rhombohedral Au2InSnSb2 (R3m, #160), -0.75% uniaxial strain along [0001] by PET-OMAD-S (machine-learned potential) → volume 25.0 Å³/atom
NiAs-type PtSn by SCAN → theoretical band gap 0.00 eV; vs observed: band gap 0 eV (B8_1, a metal, no gap)
orthorhombic TaNb3C2N2 (Pmm2, #25) by DFT (r2SCAN) → longest distance from Nb to its first shell of neighbours 2.263 Å
hexagonal W5MoN6 (P-6m2, #187) by DFT-PBEsol → density of states within about 0.4 eV of the Fermi level 0.510 states/eV per atom
trigonal Au5CuSn6 (P-3m1, #164), -0.8% biaxial strain in the (0001) plane by DFT (r2SCAN) → density of states within about 0.4 eV of the Fermi level 0.319 states/eV per atom, energy relative to the unstrained cell 1.517 meV/atom, mean in-plane stress, positive in tension -1.342 GPa
D03 Cu3Al by DFT (LDA) → density of states within about 0.2 eV of the Fermi level 0.258 states/eV per atom, mean Fermi velocity 12.02 10⁵ m/s, shear modulus (Hill average) 40.13 GPa, Young's modulus (Hill average) 111.3 GPa, elastic constant C11 167.6 GPa, elastic constant C12 162.6 GPa; vs observed: Cu3Al (bcc, Im-3m): Young's modulus 81.4 GPa (polycrystal, 873 K)
cubic tetrairon mononitride (Pm-3m, #221) by DFT-PBEsol → net magnetic moment 1.58 μB/atom; vs observed: saturation moment per atom 1.8 μB (γ', 0 K)
TiSnS4, 2D sheet, +2.4% biaxial strain in its plane by DFT (r2SCAN) → electron affinity 6.44 eV
orthorhombic TaTiSi2 (Cmmm, #65) by PET-OMAD-S (machine-learned potential) (remark: without LO-TO splitting) → highest zone-center phonon frequency 389 cm-1
gamma-trisilicon tetranitride by MS2 → volume 8.3 Å³/atom; vs observed: Si3N4 (P63/m): volume 10.39 Å³/atom (200 K, diffraction)
cubic AgGaSi (F-43m, #216) by DFT (r2SCAN) → density of states within about 0.2 eV of the Fermi level 0.247 states/eV per atom, mean Fermi velocity 9.376 10⁵ m/s
HfTaTe4, 2D sheet by DFT-PBE → lattice constant a 3.819 Å, lattice constant b 6.630 Å, mean distance to the nearest neighbour 2.835 Å, height between the outermost atoms 3.632 Å, shortest distance from Hf to its first shell of neighbours 2.872 Å, longest distance from Hf to its first shell of neighbours 2.873 Å
tetragonal KMgSb (P4/nmm, #129), -2% biaxial strain in the (001) plane by DFT (LDA) → theoretical smallest direct gap 1.428 eV
cubic rhenium ditelluride (Pa-3, #205) by PET-OMat-S (machine-learned potential) (remark: doubtful: it includes the strain energy of another functional's geometry) → energy relative to the trigonal prismatic (2H) structure 75.75 meV/atom
trigonal Al2AsSb (P3m1, #156) by HSEsol → theoretical band gap 0.97 eV
Mg (Im-3m) by DFT-PBEsol → density 1.804 g/cm³, mean distance to the nearest neighbour 3.074 Å, lattice constant a 3.550 Å, mean distance from the Mg site to its 8 nearest neighbours 3.074 Å; vs observed: Mg (P63/mmc): density 1.738 g/cm³ (near STP)
monoclinic GeSiN2O (Cm, #8), -2.4% uniaxial strain along [001] by DFT-PBEsol → energy relative to the unstrained cell 6.266 meV/atom, uniaxial stress, positive in tension -6.249 GPa
trigonal NbTiSe3Te (P3m1, #156), +1.5% biaxial strain in the (0001) plane by rev-vdW-DF2 → volume 23.1 Å³/atom
rhombohedral ScBiAl2O6 (R3, #146), on the lattice of ScInAl2O6 by DFT-PBEsol → mean electron effective mass 0.57 m_e
monoclinic SnGe7Si4 (Cm, #8) by DFT (r2SCAN) → theoretical band gap 0.27 eV
orthorhombic GaAl4Sb5 (Imm2, #44), +0.75% biaxial strain in the (100) plane by DFT-PBEsol → lattice constant a 4.340 Å, lattice constant b 21.94 Å, lattice constant c 6.197 Å, density 4.428 g/cm³, mean distance to the nearest neighbour 2.670 Å, shortest distance from Ga to its first shell of neighbours 2.661 Å
monoclinic Ga4P3Sb (Cm, #8) by DFT-PBEsol → lowest optical phonon at the zone centre (negative if imaginary) 51.83 cm⁻¹
rock-salt titanium mononitride, +2% biaxial strain in the (001) plane by rSCAN → density of states within about 0.2 eV of the Fermi level 0.429 states/eV per atom, mean Fermi velocity 6.995 10⁵ m/s, energy relative to the unstrained cell 15.25 meV/atom, mean in-plane stress, positive in tension 12.14 GPa
K2ZnZrSe4 (F-43m) by revTPSS → theoretical smallest direct gap 1.707 eV